Calculated properties

PtPdSi2 (space group P21/m) by r2SCAN+rVV10 (remark: doubtful: it includes the strain energy of another functional's geometry) => ΔHf -0.63 eV/atom
ScU3Co6Ge2 (space group P3m1) by r2SCAN meta-GGA (remark: doubtful) => ΔHf -0.31 eV/atom
CoPt2Ni2 (space group I4mm), neutral Co-on-Ni antisite (next to 4 Co, 4 Ni and 4 Pt), 25-atom cell, from the pure elements by r2SCAN meta-GGA => formation energy -0.21 eV
IrSbTe (space group P213) by DFT (PBEsol) => calculated width of the largest electronic gap close to EF 0.562 eV, calculated HOMO-LUMO energy gap ΔEHL 0.562 eV
V2W3C2N3 (space group P3m1), boron-on-nitrogen substitution (next to 6 W), 1 in 12 by HSE06 hybrid DFT => density of states N(E) averaged over approximately EF ± 0.4 eV 0.102 states/eV per atom
barium iron lead oxide Ba3Fe2PbO9 (space group P-3m1), neutral lead-on-iron antisite defect, 30-atom cell by r2SCAN meta-GGA => average displacement of first-nearest-neighbor atoms away from the defect site 0.152 Å, maximum host-atom displacement Δr_max 0.170 Å
Fe-Ir-Pd compound FeIr2Pd (space group R3m), (11-20)-oriented surface, 5.4 Å film by r2SCAN meta-GGA => density of states N(E) averaged over approximately EF ± 0.2 eV 0.951 states/eV per atom, DOS spin polarization near EF 9.10 %, maximum spin magnetic moment on a single atom 3.261 μB
titanium gallium arsenide Ti6Ga2As (space group P-62m), (10-10)-oriented surface, 6.0 Å film by r2SCAN meta-GGA => surface energy γ 2.32 J/m2
zirconium ruthenium silicide Zr4Ru7Si6 (space group Im-3m), tantalum-on-zirconium substitution, 1 in 8 by HSE06 hybrid DFT (remark: doubtful: it includes the strain energy of another functional's geometry) => substitution energy E_sub 1.35 eV
Mg-Y-Pd compound MgYPd (space group Pnma), (001)-oriented surface, 4.3 Å film by PET-MAD-S 1.6 (machine-learned potential) => surface energy γ 0.99 J/m2
indium copper manganese sulfide In2CuMnS4 (space group I-42m) by r2SCAN meta-GGA => density of states N(E) averaged over approximately EF ± 0.4 eV 0.345 states/eV per atom, DOS spin polarization near EF -42.66 %, maximum spin magnetic moment on a single atom 4.206 μB
Rh-Al compound RhAl8 (space group I4/mmm), (100)-oriented surface, 8.4 Å film by HSE06 hybrid DFT => density of states N(E) averaged over approximately EF ± 0.2 eV 0.318 states/eV per atom
CsRb2CrF6 (space group Fm-3m) by r2SCAN meta-GGA => maximum spin magnetic moment on a single atom 2.547 μB
nickel monoselenide (NiSe) (space group P-3m1), neutral missing selenium atom, 36-atom cell by HSE06 hybrid DFT => density of states N(E) averaged over approximately EF ± 0.4 eV 0.535 states/eV per atom
silver copper aluminum selenide AgCuAl2Se4 (space group I-42m) by MS0 => hole effective mass mh* harmonically averaged over directions 0.428 m_e
CdZn2Se2Te(11-20) surface (space group P3m1), 4.2 Å film by rev-vdW-DF2 => ionisation energy 5.70 eV
gadolinium orthosilicate (Gd2SiO5) (space group P21/c), neodymium-on-gadolinium substitution (9-fold site), 1 in 8 by HSE06 hybrid DFT (remark: doubtful) => calculated width of the largest electronic gap close to EF 5.813 eV [experiment: undoped Gd2SiO5 (P21/c): band gap 5.95 eV]
ordered Ga0.5In0.5As(110) surface (space group Pmc21), 3.6 Å film by optB88-vdW => calculated lowest direct band-gap energy E_dir 1.732 eV [experiment: bulk Ga0.5In0.5As (alloy, F-43m): band gap 0.81 eV]
copper aluminum germanide Cu9Al2Ge (space group P4/mmm), neutral germanium-on-copper antisite defect (site 2 of 4), 48-atom cell by r2SCAN meta-GGA => average displacement of first-nearest-neighbor atoms away from the defect site 0.037 Å, maximum host-atom displacement Δr_max 0.093 Å
La-Au compound La2Au (space group Pnma) by SG4 => calculated band gap 0.00 eV
iron aluminum oxide FeAlO4 (space group I41md), neutral missing oxygen atom (next to 2 Al and 1 Fe), 36-atom cell by DFT (PBEsol) (remark: not the ground state) => total magnetic moment per cell 18 μB, maximum spin magnetic moment on a single atom 2.707 μB
PtTeCl2, isolated sheet by SOGGA => ionisation energy 6.73 eV
Zr5CN4 (space group Immm) by DFT (PBEsol) => density of states N(E) averaged over approximately EF ± 0.4 eV 0.302 states/eV per atom
Fe-Rh compound Fe5Rh, thin (100)-oriented layer, about 13 Å thick, with Cu for the outermost Fe by DFT (PBEsol) => WF 4.52 eV